DFT results

We ran PBEsol+DMFT on iron(III) phosphide (FeP) [I4/mmm] and found that its largest lasting moment of a d shell in the paramagnet is 1.058 μB, its largest instantaneous moment of a d shell is 1.974 μB and its mass enhancement of the quasiparticles is 2.284.
When beryllium cadmium sulfide (BeCd3S4) [I-42m] (+2% uniaxial deformation along [110], cell otherwise fixed) is calculated with GGA-PBEsol, the mean electron effective mass is 0.17 electron masses.
When Pd3Cd [Pm-3m] is calculated with GGA-PBEsol, the Poisson's ratio (Hill average) is 0.381, the longitudinal speed of sound in a polycrystal is 4.428 km/s, the transverse speed of sound in a polycrystal is 1.944 km/s and the elastic Debye temperature is 262.1 K.
When the Pd-Bi-Sn compound PdBiSn [R3m] is calculated with r²SCAN, the density of states within about 0.2 eV of the Fermi level is 0.456 states/eV per atom.
We ran HSE06+D3 on C11H8BrN3O [P-1] and found that its volume is 11 Å³ per atom. Experimentally, it has a volume of 10.68 Å³/atom (120 K, diffraction).
When Y4SeO2 [R-3m] is calculated with GGA-PBEsol, the bulk modulus is 97 GPa.
We ran HSE06+D3 on C6H16O14 [P-1] (2 GPa) and found that its theoretical band gap is 7.0 eV.
When germanium ditelluride (GeTe2) [Pa-3] is calculated with PET-OMat-S (machine-learned potential), the bulk modulus is 31 GPa.
When the Cu-Au-In-Sn compound Cu2Au2In3Sn [Pmm2] is calculated with PET-OMat-S (machine-learned potential), the volume is 20 Å³ per atom.
We ran PBEsol+DMFT on the Ta-Nb-Sn compound TaNbSn4 [I422] ((110)-plane biaxial strain: +1.5%) and found that its largest lasting moment of a d shell in the paramagnet is 0.164 μB, its largest instantaneous moment of a d shell is 1.733 μB and its mass enhancement of the quasiparticles is 1.053.
We ran LDA on PuB12 [Fm-3m] (+3% uniaxial strain along [001]) and found that its density of states within about 0.4 eV of the Fermi level is 0.301 states/eV per atom, its spin polarisation near the Fermi level is 34.30 % and its largest spin moment on one atom is 4.211 μB.
When wolfram (W) [Pm-3n] is calculated with AM05 (remark: doubtful: the average over energy may be far from the value at the Fermi level itself, and can even change the other way), the density of states within about 0.2 eV of the Fermi level is 0.355 states/eV per atom.
When ZrMoSi [I4/mmm] is calculated with GGA-PBEsol, the density of states within about 0.2 eV of the Fermi level is 0.556 states/eV per atom, the shear modulus (Hill average) is 47.82 GPa, the Young's modulus (Hill average) is 131.7 GPa, the elastic constant C11 is 198.8 GPa, the elastic constant C12 is 193.0 GPa and the elastic constant C13 is 123.7 GPa.
We ran GGA-PBEsol on the Mn-Cu-Ag-Ga compound Mn4CuAgGa2 [Pm] and found that its formation energy is 0.0 eV per atom.
When zirconium nitride (Zr2N) [I41/amd] is calculated with MACE-MPA-0 (machine-learned potential), the volume is 16 Å³ per atom.
We ran r²SCAN+D3(BJ) on C3Te2 [Cmce] and found that its density is 3.741 g/cm³, its mean distance to the nearest neighbour is 1.530 Å, its lattice constant a is 6.524 Å, its lattice constant b is 5.912 Å, its lattice constant c is 13.41 Å and its mean distance from the Te site to its first shell of neighbours is 1.911 Å.